DFT results

Q: What does r²SCAN give for CrFeAs4 (P2/m)?
A: The mean Bader atomic volume of chromium is 10.9 Å3, the mean Bader atomic volume of iron is 10.9 Å3 and the mean Bader atomic volume of arsenic is 19.2 Å3.

Task: estimate the HSE06 result for Ca3Mn2O7 (Cmcm).
Answer: calculated direct band gap 2.69 eV
Experimentally, Ca3Mn2O7 (Cmc21) has a band gap of 1.29 eV (polycrystal, 295 K, diffuse reflectance).

Q: What does r²SCAN give for Cu4Au3Zn2 (P-1)?
A: The worst-axis ρ0λ is 9.93 ×10⁻¹⁶ Ω m².

Task: estimate the r²SCAN result for Sc2Pd7Au3 (Fmmm).
Answer: Sc 3d contribution to N(EF) in states per eV per Sc atom 0.32, Pd 4d contribution to N(EF) in states per eV per Pd atom 0.18 and Au 5d contribution to N(EF) in states per eV per Au atom 0.11

Q: What does r²SCAN give for SrPt2Sn2 (P2_1/m)?
A: The mean Bader atomic volume of strontium is 19.1 Å3, the mean Bader atomic volume of platinum is 27.1 Å3 and the mean Bader atomic volume of tin is 21.4 Å3.

Task: estimate the r2SCAN+rVV10 result for BaCaLa2Se4 (P2/m).
Answer: worst-axis ρ0λ 25.2 ×10⁻¹⁶ Ω m²

Q: What does r2SCAN+rVV10 give for C7H7CaNO6 (C2/c)?
A: The elastic constant C44 is 4.3 GPa, the elastic constant C55 is 4.2 GPa, the elastic constant C66 is 14.7 GPa, the elastic constant C15 is -0.9 GPa, the elastic constant C25 is 0.4 GPa and the elastic constant C35 is 2.3 GPa.

Task: estimate the r²SCAN result for Sr4RhZn3 (Pmm2).
Answer: N(EF) 0.60 per eV per atom